Computed values

CuHg2InSe4 in I-4, -0.5% biaxial strain in the (001) plane by HISS => calculated band gap 0.73 eV
orthorhombic Br3Cl3Cs2Li4 in I222 by GGA-PBEsol => calculated band gap 4.91 eV
monoclinic CrO6Pb2Sb in C2/m by PBEsol+DMFT => calculated band gap 2.02 eV
C2MgN2S2 in P21/c, on the lattice of C2HgN2S2 by HSE12s => calculated band gap 3.98 eV
tetragonal As2Cd in I4122 by HSE => calculated band gap 0.95 eV; vs lab value: band gap 1.0 eV (approximate value, crystalline)
K2SrSnS4 in I-42m by HSEsol => calculated band gap 3.35 eV
YScPt in P4/nmm by WC => calculated band gap 0.00 eV
trigonal In6NP3Sb2 in P3m1 by HSE => calculated band gap 0.00 eV
hexagonal AlB4Mg in P6/mmm, 1 + 1 superlattice by HSE => calculated band gap 0.00 eV; vs lab value: AlB4Mg (phase not stated): band gap 0 eV (a metal, no gap)
NaLiIn2Te4 in I-4, +3% shear strain between [001] and [100] by HISS => calculated band gap 2.42 eV
La2SnPbO2 in P4mm by r2SCAN+rVV10 => calculated band gap 0.00 eV
tetragonal CdZn2Zr in P4/mmm, on the lattice of MgZrZn2 by vdW-DF-cx => calculated band gap 0.00 eV
orthorhombic AgBaGaZn2 in Imm2 by HSEsol+SOC => calculated band gap 0.00 eV
tetragonal As4BeSiSnZn in I-4 by DD-PBE0 => calculated band gap 1.12 eV
orthorhombic AlBaInSe2Te2 in Ama2 by GGA-PBEsol => calculated band gap 1.67 eV
cubic VZn7 in Fm-3m by LDA => calculated band gap 0.00 eV
tetragonal Cs2NiO2 in I4/mmm by r2SCAN50 => calculated band gap 7.48 eV
MgCd2SeTe2 in P3m1 by GW (G₀W₀@LDA) => calculated band gap 1.52 eV
Pd2Cu in I4/mmm by LDA => calculated band gap 0.00 eV
K3RbCl4 in Cmmm by mTASK => calculated band gap 10.26 eV
monoclinic NaSe in C2/m, on the lattice of NaS by GGA-PBEsol => calculated band gap 0.60 eV
BaAuZn2Ga in Imm2, at 2 GPa by LDA => calculated band gap 0.00 eV
orthorhombic ordered BeTe0.75Se0.25 in Amm2 by HSE => calculated band gap 2.53 eV
NiPt in R-3m, +2.25% biaxial strain in the (10-10) plane by rev-vdW-DF2 => calculated band gap 0.00 eV; vs lab value: unstrained Pt0.5Ni0.5 (alloy, disordered fcc, Fm-3m): band gap 0 eV (a metal, no gap)
KAuBr2 in P63/mmc, on the lattice of KAuCl2 by HISS+SOC => calculated band gap 4.85 eV
monoclinic AsS2Sc3 in C2/m by HSE => calculated band gap 0.00 eV
cubic Au7Rh in Fm-3m by HSE12s+SOC => calculated band gap 0.00 eV
orthorhombic Cl2O2W in Cmcm by HSEsol => calculated band gap 3.48 eV; vs lab value: Cl2O2W (Cc): band gap 2.8 eV (UV-vis diffuse reflectance)
tetragonal Nb3VW2 in P4/mmm by r²SCAN => calculated band gap 0.00 eV
Tl3H2F in I4/mmm by GGA-PBEsol => calculated band gap 0.00 eV
trigonal PtS3Se3Sn2 in P3m1, +2.4% uniaxial strain along [0001] by HISS => calculated band gap 1.21 eV
tetragonal ordered Ge0.5Si0.5 in I4/mmm by HSE => calculated band gap 0.00 eV; vs lab value: Ge0.5Si0.5 (alloy, amorphous): optical gap 1.43 eV (film, hydrogenated a-Si,Ge:H, about 50 at.% Ge, magnetron sputtered, Tauc plot)